At the LDA level, RbCd2AsSe (No. 119) shows a volume of 31.8 Å3/atom.
According to PBE+D3(BJ), beta-Si3N4 (P63/m) (at 6 GPa) has a volume of 10.3 Å3/atom. Experimentally, Si3N4 (P63/m) at ambient pressure has a volume of 10.40 Å³/atom (295 K, diffraction).
At the rev-vdW-DF2 level, Sn2Ta4C3Ge3 (No. 156) shows a volume of 18.3 Å3/atom.
According to SevenNet-l3i5+D3(BJ) (machine-learned potential), LuTaO4 (P-4m2) has a volume of 10.9 Å3/atom. Measurements on LuTaO4 (P2/c) find a volume of 11.92 Å³/atom (diffraction).
At the GGA-PBEsol level, IrRhAl2 (P4/mmm) (+2% biaxial strain in the (001) plane) shows a volume of 13.6 Å3/atom.
At the LDA level, wurtzite CdTe (No. 186) shows a volume of 33.2 Å3/atom. In the lab, CdTe (F-43m) shows a volume of 34.01 Å³/atom (diffraction).
At the r²SCAN level, ZrSiO4 (No. 3) shows a volume of 18.8 Å3/atom. Experiment gives ZrSiO4 (I41/amd) a volume of 10.90 Å³/atom (diffraction).
According to GGA-PBE, LaTiO3 (P-3m1) (at 2.5 GPa) has a volume of 13.1 Å3/atom. Experiment gives LaTiO3 (Pm-3m) at ambient pressure a volume of 12.05 Å³/atom (diffraction).
According to LDA, beta-NaFeO2-type MgSiN2 has a volume of 10.4 Å3/atom.
According to PET-MAD-S 1.6 (machine-learned potential), BGaAl2Sb4 (Cm) has a volume of 26.2 Å3/atom.
At the GGA-PBEsol level, GeSiCSn (No. 25) shows a volume of 17.8 Å3/atom.
At the LDA level, ordered In0.5Ga0.5Se (No. 140) shows a volume of 23.6 Å3/atom.